First-principles data

crystal	symmetry	case	theory	remark	highest zone-center phonon [cm⁻¹]	measured
HfAg5	P-62m	-	PET-OMAD-S (machine-learned potential)	without LO-TO splitting	163	-
monoclinic PdSr2TeO6	C2/m	-	r2SCAN meta-GGA	without LO-TO splitting	725	-
tetradymite-type Bi2Te2Se	-	+3.6% shear strain between [11-20] and [1-100]	HSE06+D3(BJ)	without LO-TO splitting	162	unstrained Bi2Te2Se (R-3m): highest zone-centre phonon = 157.7 cm⁻¹ (8 K, Raman scattering)
orthorhombic Mg2Sr2SiGe	Pmc21	-	r2SCAN meta-GGA	without LO-TO splitting	271	-
rhombohedral BaSbO3	R3	-	DFT (PBEsol)	without LO-TO splitting	628	BaSbO3 (breathing-distorted cubic perovskite, Fm-3m): highest zone-centre phonon = 672 cm⁻¹ (powder, Raman scattering)
monoclinic Zn3AsI3	Pm	-	PET-OMAD-S (machine-learned potential)	without LO-TO splitting	286	-
PbCd2ZnSe4	Pm	-2.4% biaxial strain in the (001) plane	r2SCAN meta-GGA	without LO-TO splitting	213	-
GaB2P3	P3m1	-	PET-MAD-S 1.6 (machine-learned potential)	without LO-TO splitting	758	-
orthorhombic SnBaO3	Cmcm	-	PET-OMAD-S (machine-learned potential)	without LO-TO splitting	612	SnBaO3 (cubic perovskite, Pm-3m): highest zone-centre phonon = 723 cm⁻¹ (single crystal, LO3 mode, flux-grown, far-IR spectroscopy)
cubic GaPd7	Fm-3m	-	MACE-MPA-0 (machine-learned potential)	without LO-TO splitting	222	-
tetragonal Ca2SeH2	I4/mmm	-	DFT (PBEsol)	without LO-TO splitting	1011	-
SnCl2	C2/m	+1.2% biaxial strain in the (100) plane	rVV10	without LO-TO splitting	225	-
cubic AlCuPt2	Fm-3m	-	DFT (PBEsol)	without LO-TO splitting	282	-
trigonal MgRaPH	P3m1	-0.5% biaxial strain in the (0001) plane	HSEsol	without LO-TO splitting	1007	-
hexagonal Mo4GeC2Sb	P-6m2	-	PET-OMAD-S (machine-learned potential)	without LO-TO splitting	618	-
rhombohedral AlAuS2	R-3m	-	MACE-MPA-0 (machine-learned potential)	without LO-TO splitting	417	-
monoclinic SnSr2I6	C2/m	-	PET-OMat-S+D3(BJ) (machine-learned potential)	without LO-TO splitting	144	-
rhombohedral In3Sc4N7	R3m	-3% uniaxial strain along [0001]	r2SCAN meta-GGA	without LO-TO splitting	652	-
tetragonal ordered Cd0.5Hg0.5Te	I-42d	-	r2SCAN meta-GGA	without LO-TO splitting	149	-
tetragonal InAu5Ge	P4/mmm	-	DFT (PBEsol)	without LO-TO splitting	178	-
trigonal H2Hg2O3	P-3m1	on the lattice of H2Cd2O3	BEEF-vdW	without LO-TO splitting	3732	-
trigonal MoTiSe3Te	P3m1	-	rev-vdW-DF2	without LO-TO splitting	308	-
MgAl2O4 spinel	Fd-3m	-3% uniaxial strain along [111]	DFT (PBEsol)	without LO-TO splitting	762	unstrained MgAl2O4 (cubic spinel, Fd-3m): highest zone-centre phonon = 782 cm⁻¹ (single crystal, Raman spectroscopy)
CaNbB4	P6/mmm	-	DFT (PBEsol)	without LO-TO splitting	798	-
hexagonal InFrTe2	P63/mmc	-	PET-MAD-S 1.6 (machine-learned potential)	without LO-TO splitting	152	-
orthorhombic ZrS2	Pbca	-	DFT (PBEsol)	without LO-TO splitting	397	ZrS2 (P-3m1): highest zone-centre phonon = 335 cm⁻¹ (Raman at room temperature)
tetragonal Sr2SiO4	I4/mmm	-	vdW-DF3-opt2	without LO-TO splitting	612	-
CaMgZn2Al	I-4m2	-	SG4	without LO-TO splitting	278	-
wolframite-type MgMoO4	P2/c	-1.2% biaxial strain in the (001) plane	DFT (PBEsol)	without LO-TO splitting	896	-
monoclinic ordered GeS0.5Se1.5	Cm	-	rVV10	without LO-TO splitting	374	-
Ga2AlAsSb2	I-4m2	-1% uniaxial strain along [110]	DFT (PBEsol)	without LO-TO splitting	272	-
L12 Ni3Ge	-	+1.6% uniaxial strain along [111], other dimensions held	HSE06 hybrid DFT	without LO-TO splitting	294	-